Q: What does HSEsol give for Ti2In5(100) surface [P4/mbm] (9.9 Å thin film)?
A: The calculated band gap is 0.0 eV.
Measurements on bulk Ti2In5 (P4/mbm) find a band gap of 0 eV (metallic, no gap).

Q: What does rVV10 give for MnS2 [Pm] (remark: doubtful: the average over energy may be far from the value at the Fermi level itself, and can even change the other way)?
A: The average DOS within approximately ±0.4 eV of the Fermi level is 0.290 states/eV per atom.

Task: estimate the HSE06@PBE result for a sheet of W3MoS7Se [Pm] (1-layer-thick film) (remark: doubtful).
Answer: valence band maximum below the vacuum level 5.7 eV

Task: estimate the HSE06 result for the (110) surface of La2OSe2 [Cmc21] (12.0 Å film).
Answer: calculated band gap 2.3 eV

Q: What does r2SCAN+D3(BJ) give for a sheet of PtS2 [P63mc] (1 layer)?
A: The mean nearest-neighbor separation is 2.386 Å, the thickness excluding van der Waals radii is 2.490 Å and the lattice parameter along the a axis is 3.525 Å.

Q: What does HSE06 give for Pt substituting for Zn in zinc-blende ZnSe [F-43m] (1 in 16) (remark: doubtful: the run may have ended in a false, metastable or unconverged electronic or spin state)?
A: The calculated largest spacing between adjacent energy levels near the Fermi level is 0.706 eV and the calculated energy gap between occupied and unoccupied states is 0.178 eV.
In the lab, ZnSe (F-43m) shows a band gap of 2.7 eV (p-type).

Task: estimate the HSE06 result for Nb8Sn [I4/mmm].
Answer: calculated band gap 0.0 eV

Q: What does r²SCAN give for a neutral Mg vacancy (V_Mg) in MgY2S4 [Cmc21] (relative to the pure elements, supercell of 28 atoms) (remark: doubtful: it includes the strain energy of another functional's geometry)?
A: The ΔEf is 6.0 eV.

Q: What does r2SCAN+rVV10 give for neutral antisite Se on the W sublattice (Se_W) (site 1 of 2) in Ta2W2S3Se5 [P3m1] (supercell of 48 atoms)?
A: The average DOS within approximately ±0.4 eV of the Fermi level is 0.393 states/eV per atom.

Task: estimate the PBEsol result for Ir2NiO6(100) surface [P42/mnm] (8.9 Å thin film).
Answer: mean nearest-neighbor separation 1.911 Å, height difference between the highest and lowest nuclei in the film 8.572 Å and shortest nearest-neighbor distance 1.882 Å

Q: What does HSE06 give for a neutral Pd vacancy (V_Pd) (4-fold site) in La2Pd3ZnGe4 [P-4m2] (relative to the pure elements, supercell of 30 atoms) (remark: doubtful: it includes the strain energy of another functional's geometry)?
A: The ΔEf is 2.3 eV.

Q: What does r²SCAN give for the neutral C interstitial (C_i) in BaGa [I4/mmm] (supercell size: 64 atoms, chemical potential limit: Ba-rich)?
A: The ΔEf is 1.3 eV.